Simulation summary

Within r2SCAN meta-GGA, GaAl5P3As3 (P3m1) (-1% biaxial strain in the (0001) plane) (remark: without LO-TO splitting) is found to have a highest optical phonon frequency at Γ of 469 cm⁻¹.

Within optB88-vdW, a two-dimensional structure of PtSnSe₄ is found to have an ionization potential (IP) of 5.69 eV.

Within GFN1-xTB (tight binding), B₂NAs (P3m1) is found to have an electronic density of states near the Fermi level (within about 0.2 eV) of 0.015 states/eV per atom, a G_H of 122.2 GPa, an E_VRH of 311.6 GPa, an elastic constant C11 of 377.2 GPa, an elastic constant C12 of 163.8 GPa and an elastic constant C13 of 104.2 GPa.

Within GGA-PBE, Cd₂Pt₂FeCr (R3m) (remark: not the ground state) is found to have an atomic volume of 20.0 Å³ per atom.

Within PET-OMAD-S (machine-learned potential), half-Heusler BiNiY (F-43m) (-3% equibiaxial strain in (001)) is found to have an energy difference ΔE with respect to the unstrained lattice of 26.67 meV per atom and a mean in-plane stress (negative in compression) of -6.948 GPa.

chalcopyrite AlAgSe₂ (-3% equibiaxial strain in (110)) was studied in PBE+D3(BJ), where its energy difference ΔE with respect to the unstrained lattice equals 11.07 meV per atom and its mean in-plane stress (negative in compression) equals -2.362 GPa.

Within GGA-PBEsol, KTlCl2 (P-3m1) is found to have an elastic constant C13 of 16.37 GPa, an elastic constant C33 of 38.66 GPa, an elastic constant C44 of 13.04 GPa, a ν_H of 0.326, a v_L (polycrystal) of 2.739 km s⁻¹ and a transverse elastic wave velocity in the polycrystal of 1.392 km s⁻¹.

Within PBEsol+D3, In2GaP3 (I-4m2) (-3% biaxial strain in the (001) plane) is found to have an atomic volume of 22.6 Å³ per atom.

Zr₂PbBaO₆ (Amm2) was studied in AM05, where its hole effective mass m_h* harmonically averaged over directions equals 1.587 m0.

SnO2 (P6222) was studied in MACE-MPA-0 (machine-learned potential), where its formation energy equals -1.44 eV per atom. Experimentally, SnO2 (rutile, P42/mnm) has a formation enthalpy of -138.8 kcal/mol.

ordered WS₀.₅Se₁.₅ (P-3m1) (P-3m1-ordered, unlike-pair fraction 5%) was studied in GFN1-xTB (tight binding), where its atomic volume equals 18.4 Å³ per atom.

Within DFT-LDA, Ni₆PtIrSi₈ (Pm) is found to have an electronic density of states near the Fermi level (within about 0.4 eV) of 0.279 states/eV per atom.

rock-salt RbCl (Fm-3m) was studied in PBE0, where its computed minimum direct band gap equals 7.004 eV. Experiment gives RbCl (Fm-3m) a band gap of 8.5 eV.

SnSi4C5 (P3m1) (-2.4% biaxial strain in the (0001) plane) was studied in GGA-PBEsol, where its atomic volume equals 11.1 Å³ per atom.

Sc3InN4 (C2/m) (-1.5% biaxial strain in the (001) plane) was studied in GLLB-SC, where its hole effective mass m_h* harmonically averaged over directions equals 0.736 m0.

Cd2SeTe (P3m1) was studied in PET-OMat-S (machine-learned potential), where its atomic volume equals 33.1 Å³ per atom.

ZnPbSSe (P3m1) was studied in PET-MAD-S 1.6 (machine-learned potential), where its elastic constant C11 equals 55.85 GPa, its elastic constant C12 equals 35.48 GPa, its elastic constant C13 equals 25.07 GPa, its elastic constant C33 equals 70.29 GPa and its elastic constant C44 equals -249.1 GPa.

Within GGA-PBEsol, Cs₂SiF₆ (Fm-3m) (at 2.5 gigapascals) is found to have a lowest zone-center optical phonon frequency (negative if imaginary) of 77.53 cm⁻¹.

Within GGA-PBEsol, Hf₃Cr₃C₄ (P-3m1) (at 5 gigapascals) is found to have a total magnetic moment per atom of 0.38 μB per atom.

Within GGA-PBE, a two-dimensional structure of WNbTe₄ (biaxial strain ε_∥ = +3%) is found to have an energy difference ΔE with respect to the unstrained lattice of 15.42 meV per atom and a mean in-plane 2D stress (positive = tensile) of 2.130 N/m.

InTiN₂ (C2/m) (+1% uniaxial strain parallel to [010]) was studied in GGA-PBE, where its computed E_gap equals 0.00 eV.

ordered AlP₀.₅Sb₀.₅ (R3m) (+0.8% equibiaxial strain in (0001)) was studied in GGA-PBEsol, where its energy difference ΔE with respect to the unstrained lattice equals 1.365 meV per atom and its mean in-plane stress (negative in compression) equals 1.106 GPa.

Li₄BN₂Cl (P4/mmm) was studied in GGA-PBEsol, where its atomic volume equals 17.1 Å³ per atom.

Within GGA-PBE, a sheet of MoS2 (-1.2% biaxial strain in its plane) is found to have an electron effective mass m* of 0.50 m0.